1. Ta3Cr5 (space group Cmmm): PET-OMat-S (machine-learned potential) enthalpy of formation 0.03 eV/atom
2. Ag2GeSiTe4 (space group Fmm2): r2SCAN enthalpy of formation -0.04 eV/atom
3. VNi2Si (space group P2_1/m), under 15 GPa: WC calculated E_gap 0.00 eV
4. SrNbNO2 (space group Ima2), under 15 GPa: revM06 calculated E_gap 4.05 eV; vs experimental value: SrNbNO2 (alloy, I4/mcm) at ambient pressure: band gap 1.9 eV (optical absorption edge)
5. C3H5N9 (space group P-1), -1% biaxial strain in the (001) plane: r²SCAN+D3(BJ) (remark: doubtful) mh* (harmonic average over directions) 5.362 m_0
6. K3In2Br5 (space group I4/mmm), (100) plane strained biaxially by -3.6%: PET-OMat-S (machine-learned potential) V/N 36.1 Å³ per atom
7. Bi3S4 (space group R-3m), (0001) plane strained biaxially by -1.6%: rVV10 V/N 26.9 Å³ per atom
8. CdCN2 (space group R-3m), -2.4% biaxial strain in the (0001) plane, other dimensions held: GLLB-SC (remark: doubtful) mh* (harmonic average over directions) 0.976 m_0
9. Sn5C4Si (space group Cm): HSE06 DOS within ~0.2 eV of EF 0.106 states/eV per atom
10. BaCdO2 (space group P4/nmm): r2SCAN strong-absorption onset (α = 10 μm⁻¹) 3.231 eV, 589 nm reflectivity 14.94 %, refractive index at 589 nm 2.260, optical constant k at λ = 589 nm 0.002, refractive index at 193 nm 2.162, optical constant k at λ = 193 nm 1.211
11. CrGaB2O6 (space group R-3): PBEsol V/N 8.6 Å³ per atom
12. BaB2O3F2 (space group P31m), on the lattice of PbB2O3F2: r²SCAN+rVV10 average nearest-neighbor distance 1.618 angstrom, mean distance between the barium site and the 3 closest atoms 2.673 angstrom
13. RbMnSe2 (space group I-4m2): PET-OMat-S (machine-learned potential) enthalpy of formation -0.70 eV/atom
14. Pb2CuO2Cl2 (space group I4/mmm): r²SCAN+rVV10 calculated E_gap 0.00 eV
15. SrCaSb4O8 (space group Cm): SCAN+rVV10 (remark: doubtful: it includes the strain energy of another functional's geometry) enthalpy of formation -2.09 eV/atom
16. Y6ScAlN8 (space group P2/m): MACE-MPA-0 (machine-learned potential) (remark: without LO-TO splitting) highest Γ-point phonon frequency 587 1/cm